Computed values

At the DFT-r2SCAN level, the (100) face of TaMo₃CN (Imm2) (8.5 Å film) shows a density of states within about 0.2 eV of the Fermi level of 0.546 states/eV per atom. According to DFT-r2SCAN, the (001) face of Hf₂TiNi₂ (Immm) (12.6 Å film) has a mean distance to the nearest neighbour of 2.479 Å, a distance between the film's outermost nuclei of 11.46 Å and a shortest distance between two atoms of 2.364 Å. According to DFT-HSE06, the (100) face of GaAl₄AsSb₄ (Imm2) (6.4 Å film) has a surface energy of 0.7 J/m². At the DFT-PBEsol level, the Te_As defect (site 2 of 2) in B₃N₂As (P3m1) (1 in 8) (remark: doubtful) shows a density of states within about 0.4 eV of the Fermi level of 0.205 states/eV per atom. At the DFT-HSE06 level, the (010) face of InGaBP₃ (Cm) (7.3 Å film) shows a mean distance to the nearest neighbour of 2.117 Å, a distance between the film's outermost nuclei of 6.090 Å and a shortest distance between two atoms of 1.920 Å. At the DFT (LDA) level, Heusler TiCo2Al (Fm-3m) shows a density of states within about 0.4 eV of the Fermi level of 0.740 states/eV per atom, a spin polarisation near the Fermi level of 15.23 % and a largest spin moment on one atom of 0.353 μB. Measurements on it find an ordered moment of 0.35 μB (for Co). According to optB86b-vdW, the (0001) surface of Rh7Co2 (P-31m) (12.8 Å film) (remark: not the ground state) has a work function of 5.3 eV. According to DFT-r2SCAN, the (110) surface of RuPt2Ni2Al5 (P4mm) (4.2 Å film) has a mean distance to the nearest neighbour of 2.491 Å, a distance between the film's outermost nuclei of 2.254 Å and a shortest distance between two atoms of 2.443 Å. According to DFT-HSE06, the (110) face of Ru₄CoAl₅ (P4/mmm) (4.2 Å film) (remark: doubtful: it includes the strain energy of another functional's geometry) has a surface energy of 2.3 J/m². According to DFT-r2SCAN, the (110) face of HgS (P4₂/mnm) (12.7 Å film) has an ionization potential of 5.9 eV. In the lab, HgS (phase not stated) shows an ionisation energy of 5.9 eV (photoelectric threshold). At the DFT-PBEsol level, SrFe₁₂O₁₉ (P6₃/mmc) (remark: doubtful) shows a density of states within about 0.4 eV of the Fermi level of 0.711 states/eV per atom, a spin polarisation near the Fermi level of -70.40 % and a largest spin moment on one atom of 3.208 μB. According to DFT-HSE06, a neutral P vacancy (site 6 of 6) in InAl3B2P6 (P3m1) (36-atom cell, from the pure elements) (remark: doubtful: it includes the strain energy of another functional's geometry) has a formation energy of 0.7 eV. According to DFT-HSE06, Ta₂WMn (Fm3̄m) has a density of states within about 0.2 eV of the Fermi level of 0.692 states/eV per atom and a mean Fermi velocity of 4.798 10⁵ m/s. At the DFT-r2SCAN level, the (110) face of AuZn₄Ga (P4/mmm) (4.8 Å film) shows a mean distance to the nearest neighbour of 2.590 Å, a distance between the film's outermost nuclei of 2.673 Å and a shortest distance between two atoms of 2.571 Å. At the DFT-r2SCAN level, F substituting for O (next to 1 Rh) in Ba3CaRh2O9 (P-3m1) (1 in 18) shows a density of states within about 0.4 eV of the Fermi level of 0.329 states/eV per atom, a spin polarisation near the Fermi level of -85.73 %, a net spin moment of the cell of 7 μB and a largest spin moment on one atom of 0.949 μB. According to PET-OMat-S+D3(BJ) (machine-learned potential), Ba3SrZr2S4Te4 (Amm2) has a shear modulus (Hill average) of 21.14 GPa, a Young's modulus (Hill average) of 55.32 GPa, a highest zone-centre vibration of the computed cell of 426.4 cm⁻¹, an energy of mixing from Ba2ZrS2Te2 and Sr2ZrS2Te2 in the I4/mmm structure of 3.060 meV/atom, a Poisson's ratio (Hill average) of 0.308 and a longitudinal speed of sound in a polycrystal of 3.851 km/s. According to mBEEF, V₂Mo₂Al₃ (R3̄m) has a density of states within about 0.4 eV of the Fermi level of 0.604 states/eV per atom. According to DFT-PBEsol, the (001) face of ZrB₁₂ (Fm3̄m) (7.4 Å film) has a work function of 5.5 eV. According to DFT-r2SCAN, the (010) face of Ba₂Pt₂In (C2/c) (12.4 Å film) has a work function of 2.6 eV. According to r2SCAN+SOC, Ca₂Ag₂Zn (C2/m) has a density of states within about 0.4 eV of the Fermi level of 0.497 states/eV per atom. At the DFT-r2SCAN level, Zr substituting for Hf in HfCu4Zn (F-43m) (1 in 4) shows a lattice constant a of 6.855 Å, a mean distance from the doped site to its 16 nearest neighbours of 2.884 Å and a change in volume per atom of 0.360 %. According to r2SCAN+D3(BJ), Ti₂InN MAX phase has a density of states within about 0.4 eV of the Fermi level of 0.490 states/eV per atom. At the DFT-r2SCAN level, the (101̄0) face of CdHgS₂ (R3̄m) (5.9 Å film) shows an electron affinity of 4.0 eV. At the r2SCAN+D3(BJ) level, ZrMo₂O₈ (P3̄m1) shows a calculated widest gap near the Fermi level of 3.588 eV and a calculated gap between filled and empty levels of 3.588 eV.